Simulation summary

VHf2SSe5 [Cm, No. 8] / r²SCAN / magnetization M 0.13 Bohr magnetons per atom
MnSbS2Br [C2/m, No. 12], -2% equibiaxial strain in (001) / LDA / magnetization M 1.00 Bohr magnetons per atom
full-Heusler ZrCo2Sn / LDA / magnetization M 0.44 Bohr magnetons per atom; vs lab value: saturation moment per atom = 0.378 μB (at 4.2 or 5 K)
CoNi3Cu4 [P-4m2, No. 115] / PBEsol / magnetization M 0.34 Bohr magnetons per atom
Ti3Cr3C4 [P3m1, No. 156] / PBEsol / magnetization M 0.09 Bohr magnetons per atom
Heusler Co2MnGa [Fm-3m, No. 225], +3.6% equibiaxial strain in (001) / PBEsol / magnetization M 1.03 Bohr magnetons per atom; vs lab value: unstrained Co2MnGa (cubic Heusler, Fm-3m): saturation moment per atom = 1.01 μB
Ru3Ni2Co2 [R-3m, No. 166], same cell size and shape as Ru3Rh2Co2 / r²SCAN / magnetization M 0.77 Bohr magnetons per atom
Ca2FeO3Cl [P4/nmm, No. 129] / r²SCAN / magnetization M 0.68 Bohr magnetons per atom
C18H19I2FeN6O3S2 [Cc, No. 9] / rVV10 (remark: doubtful: the run may have ended in a false, metastable or unconverged electronic or spin state) / magnetization M 0.10 Bohr magnetons per atom
LaRuMnSi2 [I-4m2] / PBEsol / magnetization M 0.50 Bohr magnetons per atom
La3MnAlS7 [P6_3, No. 173], moments aligned ferromagnetically / HSE06 / magnetization M 0.42 Bohr magnetons per atom
Na3CrH6 [C2/m], -1% biaxial strain in the (001) plane / HSE06 / magnetization M 0.30 Bohr magnetons per atom
Mn2S3 [R-3c, No. 167], at p = 3 GPa / PBEsol / magnetization M 0.00 Bohr magnetons per atom
CoNi4Cu3 [P2/m, No. 10] / HSE06 / magnetization M 0.70 Bohr magnetons per atom
CdI2-type VTe2, AFM, alternating (10-11) planes / rev-vdW-DF2 / magnetization M 0.00 Bohr magnetons per atom
VMnIrCo [Pmmm, No. 47] / LDA / magnetization M 0.25 Bohr magnetons per atom
UPt4Cd [F-43m, No. 216] / rVV10 (remark: not the ground state) / magnetization M 0.33 Bohr magnetons per atom
V8CrFe3 [C2/m, No. 12] / PBEsol / magnetization M 0.14 Bohr magnetons per atom
MnTiSb2 [P-3m1], spins up-up-down / r²SCAN / magnetization M 0.35 Bohr magnetons per atom
Ag2FeCuP2O8 [P-4, No. 81], same cell size and shape as Ag2FeCuAs2O8 / AM05 / magnetization M 0.36 Bohr magnetons per atom
IrCo8 [I4/mmm], at 4 GPa / r²SCAN-L / magnetization M 1.56 Bohr magnetons per atom
CrGaF6 [P-3, No. 147] / MN15 / magnetization M 0.38 Bohr magnetons per atom
Fe3Ir8 [C2/m, No. 12], shear strain of +3.38% between the [001] and [010] directions / r²SCAN / magnetization M 0.89 Bohr magnetons per atom
MoPt2Se4Te2 [Cm, No. 8] / rev-vdW-DF2 / magnetization M 0.07 Bohr magnetons per atom
TiCo5 [F-43m, No. 216] / r²SCAN (remark: doubtful) / magnetization M 1.25 Bohr magnetons per atom
CoRhAl [F-43m], on the lattice of CoCuAl / SOGGA / magnetization M 0.63 Bohr magnetons per atom
Hf2VS6 [R-3], at 1 GPa / rMGGAC / magnetization M 0.11 Bohr magnetons per atom
FeO2I [C2/m, No. 12] / SOGGA / magnetization M 0.00 Bohr magnetons per atom
FeNi3 [I4/mmm] / r²SCAN / magnetization M 1.29 Bohr magnetons per atom; vs lab value: FeNi3 (Pm-3m): saturation moment per atom = 1.183 μB (magnetic induction)
Zn2Gd [Fd-3m, No. 227], +1% uniaxial deformation along [110] / PBEsol / magnetization M 0.00 Bohr magnetons per atom
CoNiFe6 [Cmmm, No. 65], shear strain of +6.75% between the [010] and [100] directions / r²SCAN+rVV10 / magnetization M 2.34 Bohr magnetons per atom
Hf3FeIr2 [P4/mmm, No. 123] / r²SCAN (remark: doubtful) / magnetization M 0.28 Bohr magnetons per atom